DFT results

ordered Hf$_{0.5}$Zr$_{0.5}$S$_{3}$ (#6) by r2SCAN+D4 → density ρ 4.59 g cm⁻³, formation energy with respect to competing phases 0 meV atom⁻¹
Cu2MgSiSe4 (Pmn21) by HSEsol → cell volume per atom 21.6 Å³/atom; vs measured: volume 21.98 Å³/atom (293 K, diffraction)
InCd$_{2}$Pt (#194) by r2SCAN+rVV10 → bulk elastic modulus 107 GPa
W$_{16}$Sr$_{7}$SbO$_{48}$ (#1) by hybrid DFT (HSE06) → cell volume per atom 13.9 Å³/atom
Zn$_{15}$CrGe$_{16}$P$_{32}$ (#82) by DFT (r2SCAN) (remark: the magnetic order is undecided) → magnetic moment 0.06 μ_B/atom
Y$_{2}$AsO (#59) by r2SCAN+rVV10 → cell volume per atom 20.8 Å³/atom
Zr4O5N2 (I4cm) by hybrid DFT (HSE06) → calculated bandgap energy 3.60 eV
IrIn$_{2}$O$_{6}$ (#150) by DFT (r2SCAN) → cell volume per atom 12.2 Å³/atom
hexagonal Mn$_{3}$Ge (#194) by r2SCAN, by a search for non-collinear orders → net moment μ$_{net}$ with unconstrained spin directions 0.00 μB per formula unit
Al$_{2}$Nb$_{3}$HfC$_{2}$ (#156) by DFT (r2SCAN) → cell volume per atom 15.0 Å³/atom
BN (F-43m), Mg on B's site by the study of a defect (r2SCAN, against HSE06's band edges, with one trapped carrier's self-interaction removed) → defect formation energy for a midgap Fermi level, minimized over the allowed atomic chemical potentials 4.53 eV
Pd$_{4}$SiSb (001) surface (#62) by DFT (r2SCAN) → meta-GGA (r2SCAN) adsorption energy for *H -0.29 eV, meta-GGA (r2SCAN) adsorption energy for *S -1.104 eV, E$_{ads}$(H) − E$_{ads}$(S) (r2SCAN) 0.82 eV
Al$_{3}$Nb$_{2}$ (100) surface (#43) by DFT (r2SCAN) → surface energy per unit area 1.83 J/m²
Zn$_{15}$Hg$_{8}$Mg$_{8}$CaSe$_{32}$ (#81) by HSEsol → magnetic moment 0.00 μ_B/atom
RuNbB (301) surface (#51) by DFT (r2SCAN) → surface energy per unit area 3.07 J/m²
alpha-Ga$_{4}$GeO$_{8}$, start: r²SCAN by GW (G₀W₀@r2SCAN) → calculated bandgap energy 5.11 eV
β′-RuTa (211) surface by DFT (r2SCAN) → surface energy per unit area 2.50 J/m²
δ-TiN, temperature: 300, grain: 5 by DFT (r2SCAN) → 4-phonon to total scattering rate ratio for heat-carrying modes (phonon BTE, r2SCAN, 300 K) 21.8 %, phonon mean free path at 50% cumulative lattice thermal conductivity at 300 K (BTE, r2SCAN) 262.1 nm
Rh$_{8}$YLuB$_{8}$ (#115) by DFT (r2SCAN) → magnetic moment 0.00 μ_B/atom
CuAg$_{2}$SbTe$_{4}$ (#121), compare: mixture by PBEsol against the same mixture relaxed again → ΔE vs. competing-phase mixture (PBEsol) 89 meV atom⁻¹
ThGe (#62) by DFT (r2SCAN) → formation energy -0.80 eV/atom
K3Ca2TaO6 (C2/m) by hybrid DFT (HSE06) → calculated bandgap energy 5.66 eV
Pd5InAs (P4/mmm) by DFT (r2SCAN) → shear modulus G 59 GPa, Young's modulus (Y) 158 GPa
AgO (P21/c), neutral Ag vacancy by DFT (r2SCAN) → change in total cell magnetization due to one vacancy 0.00 Bohr magnetons